compound  space group  system  functional  remark  result  expt.
ordered CdSe0.75Te0.25  R3m, rhombohedral  P substitutional on Se (PSe) (site 3 of 3), 1 out of 12  DFT-PBEsol  -  computed largest gap near EF 0.281 eV; computed highest occupied to lowest unoccupied eigenvalue gap 0.000 eV  -
ReMo3S6Te2  Pmm2, orthorhombic  -  rVV10  -  DOS near EF (about ±0.4 eV) 0.291 states/eV per atom  -
Ga2Zn4Sc  P2/m, monoclinic  -  DFT-HSE06  -  DOS near EF (about ±0.4 eV) 0.263 states/eV per atom  -
GaCrCu2O4  C2/m, monoclinic  -  EV93  -  computed largest gap near EF 1.401 eV; computed highest occupied to lowest unoccupied eigenvalue gap 1.401 eV  CuGa0.5Cr0.5O2 (alloy, rhombohedral delafossite, R-3m): optical gap = 3.13 eV (film, 300 K, UV-Vis transmittance)
ordered Mg0.75Zn0.25O  Cm, monoclinic  (010) face, d_slab = 6.6 Å  DFT (LDA)  -  ionisation energy 5.81 eV  -
high-temperature barium metasilicate  -  Se substitutional on O (SeO) (site 2 of 3), 1 out of 24  DFT (LDA)  doubtful: it includes the strain energy of another functional's geometry  substitutional energy 4.22 eV  -
LaRuIn4  -  (001) film, about 15 Å thick (on the ordered crystal's own axes)  DFT-r2SCAN  doubtful: the average over energy may be far from the value at the Fermi level itself, and can even change the other way  DOS near EF (about ±0.2 eV) 0.469 states/eV per atom  -
ZnPt2SrGe  I-4m2, tetragonal  (100) face, d_slab = 6.5 Å  DFT-r2SCAN  -  electron work function 3.91 eV  -
Zn2MgSSe2  I-4m2, tetragonal  (100) face, d_slab = 7.9 Å  DFT-HSE06  -  computed Eg (direct) 3.272 eV  -
Mo5Ta  P-3m1, trigonal  -  PET-MAD-S 1.6 (machine-learned potential)  -  elastic constant C44 96.38 GPa; Poisson's ratio νH in the Hill approximation 0.276; longitudinal sound velocity vl (polycrystalline) 5.127 km s⁻¹; S-wave velocity of the polycrystalline material 2.850 km s⁻¹; Debye temperature ΘD from the average sound velocity 374.6 K  -
Pt2Nb  I4/mmm, tetragonal  -  vdW-DF-cx  doubtful: it includes the strain energy of another functional's geometry  E_f -0.69 eV/atom  -
Al3Cu3Ir2  P3m1, trigonal  neutral Ir-site vacancy (VIr) (next to 6 Al and 5 Cu), supercell of 32 atoms  DFT-r2SCAN  -  DOS near EF (about ±0.4 eV) 0.346 states/eV per atom  -
double perovskite DyBa2SbO6  -  -  MACE-MPA-0 (machine-learned potential)  -  E_f -2.84 eV/atom  -
Sb2Se3  P21/c  sheet, 1 layer  PET-OMAD-S+D3(BJ) (machine-learned potential)  doubtful: it relaxed to a cell whose proportions differ from the given one's by over 8%  cleavage energy 0.82 J/m²  -
germanium disulphide  I-42d, tetragonal  Re substitutional on Ge (ReGe), 1 out of 10  DFT-r2SCAN  doubtful  substitutional energy 1.42 eV  -
SnAgPd2  P4/mmm, tetragonal  neutral Pd on the Sn site (PdSn), supercell of 32 atoms  optB88-vdW  -  DOS near EF (about ±0.4 eV) 0.388 states/eV per atom  -
Mg4Ir2GeSi  P-6m2  Sb substituting for Ge, 1 in 4  DFT-r2SCAN  -  DOS near EF (about ±0.4 eV) 0.212 states/eV per atom  -
Zn3Hg3S2Se4  P3m1, trigonal  neutral Hg on the Zn site (HgZn) (site 3 of 3), supercell of 48 atoms  DFT-HSE06  -  computed largest gap near EF 0.627 eV; computed highest occupied to lowest unoccupied eigenvalue gap 0.627 eV  -
InCuNi2  I-4m2, tetragonal  (100) face, d_slab = 3.7 Å  DFT-HSE06  -  electron work function 4.38 eV  -
Zn3Hg3SeS3Te2  Cm, monoclinic  -  DFT-HSE06  -  cell volume per atom 26.4 Å³ per atom  -
Zn4Au5Hf  P4/mmm, tetragonal  Ga substitutional on Zn (GaZn) (site 1 of 2), 1 out of 16  DFT-r2SCAN  -  substitutional energy 0.30 eV  -
Hf5C4N  Immm, orthorhombic  -  PET-OMat-S (machine-learned potential)  -  G_VRH 179.6 GPa; Hill-averaged Young's modulus 431.4 GPa; Poisson's ratio νH in the Hill approximation 0.201; longitudinal sound velocity vl (polycrystalline) 6.120 km s⁻¹; S-wave velocity of the polycrystalline material 3.743 km s⁻¹; Debye temperature ΘD from the average sound velocity 532.1 K  -
Cd2Zn4S3Se3  Cm  -  DFT-PBEsol  -  electron effective mass m* 0.11 m_0  -
Pt3PdTe8  R-3, rhombohedral  -  DFT (LDA)  doubtful: differences from other cells or methods may come from unequal k-meshes, smearings or other settings  G_VRH 34.65 GPa; Hill-averaged Young's modulus 94.03 GPa; elastic constant C11 154.0 GPa; elastic constant C12 87.91 GPa; elastic constant C13 85.65 GPa; elastic constant C33 157.7 GPa  -